First-principles data

Crystal  Symmetry  System  Theory  Remark  Result  expt.
ZnPd<sub>5</sub>As  P4/mmm  -  vdW-DF3-opt1  -  DOS within ~0.2 eV of E<sub>F</sub> 0.416 states/eV per atom  -
InCu<sub>2</sub>N  R-3m  -  HSE  -  mean atomic volume 13.9 A^3/atom  -
ZnGeN2  R3m  -  PET-MAD-S 1.6 (machine-learned potential)  without LO-TO splitting  maximum zone-center phonon frequency (no LO-TO splitting) 800 cm^-1  ZnGeN2 (Pna21): highest zone-centre phonon = 785.9 cm⁻¹ (single crystal, polarized micro-Raman)
CaAuLiGe2  I-4m2  -  r²SCAN  -  lowest optical phonon frequency at Γ (imaginary shown as negative) 71.69 cm^-1  -
VGaF6  R-3  -  LDA  doubtful: it relaxed to a cell whose proportions differ from the given one's by over 8%  mean atomic volume 10.7 A^3/atom  -
Na2HOCl  P21/m  -  GGA-PBEsol  doubtful  hole eff. mass (directional harmonic avg.) 2.054 m_e  -
NiSiO3  R3c  -  GGA-PBEsol  -  ΔE<sub>f</sub> -1.81 eV/atom  -
CoCuIn3  P3m1  +1% biaxial strain in the (11-20) plane  HSE  -  theoretical bandgap energy 0.00 eV  -